First-principles data

Crystal; Space group; System; measured; Functional; Remark; Result
Na3VB6O13; P212121; geometry optimized with r2SCAN; -; G0W0@PBE; -; calculated minimum direct energy gap 6.43 eV
ordered Cd0.25Zn0.75O; P3m1; -; Cd0.25Zn0.75O (alloy, P63mc): band gap = 2.46 eV (film, near-band-edge luminescence); GW (G0W0@r²SCAN); -; "calculated minimum direct energy gap 1.96 eV; calculated SOC-corrected band gap 1.95 eV; calculated lowest direct energy gap with spin–orbit effects 1.95 eV"
β-FeSe; P4/nmm; -; -; HSE06; -; calculated minimum direct energy gap 2.08 eV
rhombohedral beta-CuSCN; -; -; "optical gap = 3.6 eV (β, p-type, absorption edge at 345 nm, diffuse reflectance); CuSCN (rhombohedral beta-CuSCN, R3m): smallest direct gap = 3.84 eV (film, UV-vis absorption)"; GW (G0W0@r²SCAN); -; "calculated minimum direct energy gap 4.06 eV; calculated SOC-corrected band gap 3.88 eV; calculated lowest direct energy gap with spin–orbit effects 4.04 eV"
BaAgNiF6; C2; -; -; GW (G0W0@r²SCAN); A quasiparticle's weight comes out beyond what a band edge can have, so the gap is doubtful; "calculated minimum direct energy gap 1.34 eV; quasiparticle renormalization factor Z at the VBM 0.35; QP weight at the CBM 0.48"
PbCrO4; P21/c; geometry optimized with r2SCAN; band gap = 2.3 eV (monazite, monoclinic P21/n, optical absorption); evGW0; -; calculated minimum direct energy gap 3.75 eV
pyrochlore AgSbO3; -; geometry optimized with r2SCAN; band gap = 2.3 eV (powder, spectroscopic ellipsometry); G0W0@HSE06; -; calculated minimum direct energy gap 3.27 eV
CuP2; P21/c; geometry optimized with r2SCAN; -; G0W0@PBE; -; calculated minimum direct energy gap 1.39 eV
Cu3N; Pm-3m; on the r2SCAN structure; Cu3N (Pm-3m): smallest direct gap = 1.79 eV (direct Tauc gap, N-rich film sputtered in pure N2 at 3.5 Pa, surface oxidised, transmission); G0W0@r²SCAN, plus r²SCAN's shift by spin-orbit coupling; -; calculated minimum direct energy gap 1.40 eV
CuAlTe2; I-42d; -; band gap = 2.06 eV (chalcopyrite, 300 K), band gap = 2.06 eV; GW (G0W0@r²SCAN); -; "calculated minimum direct energy gap 2.46 eV; calculated SOC-corrected band gap 2.32 eV; calculated lowest direct energy gap with spin–orbit effects 2.32 eV"
Mn3CrP6Te2O24; P1; -; -; HSE06; -; "calculated minimum direct energy gap 2.63 eV; calculated SOC-corrected band gap 2.63 eV"
Cu3SbSe3; Pnma; on the r2SCAN structure; -; G0W0@HSE06; -; calculated minimum direct energy gap 1.67 eV
La2SiO5; C2/c; -; La2SiO5 (P21/c): optical gap = 4.94 eV (undoped, indirect-allowed Tauc plot, diffuse reflectance); GW (G0W0@r²SCAN); -; "calculated minimum direct energy gap 6.91 eV; calculated SOC-corrected band gap 6.91 eV; calculated lowest direct energy gap with spin–orbit effects 6.91 eV"
EuCoF6; P-1; -; -; r²SCAN+U; -; calculated minimum direct energy gap 0.91 eV
SrAg6F8; R-3; -; -; GW (G0W0@r²SCAN); -; "calculated minimum direct energy gap 3.36 eV; calculated SOC-corrected band gap 3.18 eV; calculated lowest direct energy gap with spin–orbit effects 3.28 eV"
Cu3VSe4; P-43m; -; -; GW (G0W0@r²SCAN); -; "calculated minimum direct energy gap 1.87 eV; calculated SOC-corrected band gap 1.62 eV; calculated lowest direct energy gap with spin–orbit effects 1.87 eV"